Calculated properties

Within MACE-MPA-0 (machine-learned potential), tetragonal Pt4Ag2InGa (space group P4/mmm) ((1+1) SL) is found to have a bulk modulus K of 144 GPa.

Within WC, AuCd-type MoPt is found to have a computed band-gap energy of 0.00 eV.

In experiments on Pt3Sn (Pm-3m), the formation enthalpy is -200 kJ/mol (give or take 0.022, at 298 K, by direct calorimetry). Within PET-OMat-S (machine-learned potential), L12 Pt3Sn is found to have an E_form of -0.38 eV atom⁻¹.

Within vdW-DF-cx, tetragonal Sc2Pt2Pd2ZnCd (space group P-4m2) ((1+1) SL) is found to have a DOS within ~0.4 eV of E_F of 0.440 states/eV per atom.

Within r²SCAN, MgAlY6C2 (space group P4/mmm) (1 + 1 superlattice) is found to have an E_form of -0.46 eV atom⁻¹.

Within HSE06, orthorhombic PtGeO (space group Pca2_1) is found to have a computed band-gap energy of 1.89 eV.

Sc2Ru3Co (space group R-3m) was studied in GGA-PBEsol, where its DOS within ~0.4 eV of E_F equals 1.043 states/eV per atom, its spin polarisation near the Fermi level equals -15.48 % and its largest local spin magnetic moment μ_spin equals 0.623 μB.

orthorhombic Cr2FeAl (space group Immm) was studied in r²SCAN, where its DOS within ~0.4 eV of E_F equals 0.670 states/eV per atom.

Within r²SCAN+D3(BJ)+SOC, YSi2 (space group P6/mmm) is found to have an E_form of -0.60 eV atom⁻¹.

A 2D slab of Mg2Ga2S5 was studied in rVV10, where its E_form equals -1.14 eV atom⁻¹.

Within PBEsol+U, orthorhombic InNbO4 (indium niobate) (space group Cmcm) is found to have a computed band-gap energy of 3.19 eV.

monoclinic BaSrIn2Sn2H2 (space group Pc) ((2+2) SL) was studied in GGA-PBEsol, where its hole effective mass m_h* harmonically averaged over directions equals 0.086 mₑ.

Within PET-MAD-S 1.6 (machine-learned potential), tetragonal PdCd4Au2 (space group P-4m2) is found to have an arithmetic mean of the Voigt and Reuss shear moduli of 18.70 GPa, a Young's modulus E in the Hill approximation of 52.27 GPa, an elastic stiffness constant C11 of 102.3 GPa, an elastic stiffness constant C12 of 93.61 GPa, an elastic stiffness constant C13 of 70.43 GPa and an elastic stiffness constant C33 of 97.12 GPa.

W2IrPt (space group Pmm2) (3 + 3 superlattice) was studied in r²SCAN, where its average volume per atom equals 15.1 A^3/atom.

orthorhombic WV2Re2Al (space group Imm2) ((1+1) SL) was studied in PBEsol+DMFT, where its long-time d-shell moment in the paramagnet (maximum over sites) equals 0.137 μB, its largest unscreened (instantaneous) d-shell local moment equals 1.791 μB and its quasiparticle mass enhancement equals 1.119.

Within r²SCAN+D3(BJ), a 2D slab of Ni3GaTe2 (bilayer, 180° twist, Te on top of Ni) is found to have a DOS within ~0.2 eV of E_F of 0.579 states/eV per atom and an adhesion energy between the two layers of 0.459 J/m².

Within revM11, orthorhombic MgSnO3 (magnesium metastannate) (space group Cmcm) is found to have an E_onset (α = 10 μm⁻¹) of 10.29 eV, a R(589 nm) of 5.565 %, a real refractive index (589 nm) of 1.617, an extinction coefficient at 589 nm of 0.000, a real refractive index (193 nm) of 1.695 and an extinction coefficient at 193 nm of 0.000.

Within TM, tetragonal Zr2Ti2IrCu (space group P4/mmm) ((1+1) SL) is found to have a computed band-gap energy of 0.00 eV.

hexagonal MoP (molybdenum phosphide) (space group P6_3/mmc) was studied in MACE-MPA-0 (machine-learned potential), where its E_form equals -0.63 eV atom⁻¹.

CoPb2 (space group I4/mcm) was studied in MS-PBEl (remark: doubtful: it includes the strain energy of another functional's geometry), where its E_form equals 0.32 eV atom⁻¹.

Measurements on KNbO3 (Amm2) find a refractive index of 2.2912 (single crystal, at 600 nm). Within r²SCAN, rhombohedral perovskite potassium niobate (remark: doubtful: two programs disagree under PBEsol) is found to have a R(589 nm) of 16.60 %, a real refractive index (193 nm) of 0.823 and an extinction coefficient at 193 nm of 0.949.

NiAs-type titanium monoselenide (space group P6_3/mmc) was studied in HSE06, where its computed band-gap energy equals 0.00 eV.

Ti2Pt (space group I4/mmm) was studied in RPA@r²SCAN, where its E_form equals -0.72 eV atom⁻¹.

tetragonal Zr2HfGeO8 (space group I-4) ((1+1) SL) was studied in GGA-PBEsol, where its median optical excitation energy equals 8.410 eV.

trigonal Zr6CN2 (space group P-31m) was studied in HSE06, where its computed band-gap energy equals 0.00 eV.

Within r²SCAN, tetragonal MgZr2In (space group P4/mmm) is found to have a DOS within ~0.4 eV of E_F of 0.785 states/eV per atom.

GdLuCu2Si2 (space group P-3m1) (1 + 1 superlattice) was studied in SOGGA, where its average volume per atom equals 17.5 A^3/atom.

Within GGA-PBEsol, LiBS2 (space group I-42d) is found to have an elastic stiffness constant C33 of 83.22 GPa, an elastic stiffness constant C44 of 57.92 GPa, a frequency of the highest optical mode at Γ in the computed cell of 692.9 cm^-1, a median optical excitation energy of 6.640 eV, a ν_H of 0.281 and an isotropic aggregate V_P of 7.238 km s⁻¹.

Within r²SCAN, Zr4Ta2BiSb (space group P4/mmm) (2 + 2 superlattice) is found to have an E_form of -0.28 eV atom⁻¹.

monoclinic Ag4Si2TeSSe4 (space group Cm) ((1+1) SL) was studied in GGA-PBEsol, where its E_form equals -0.20 eV atom⁻¹.

rhombohedral Zr2InN (space group R-3m) was studied in MS0, where its DOS within ~0.4 eV of E_F equals 0.406 states/eV per atom.

Within SevenNet-l3i5 (machine-learned potential), orthorhombic La2NiPtGe4 (space group Amm2) ((1+1) SL) is found to have a bulk modulus K of 86 GPa.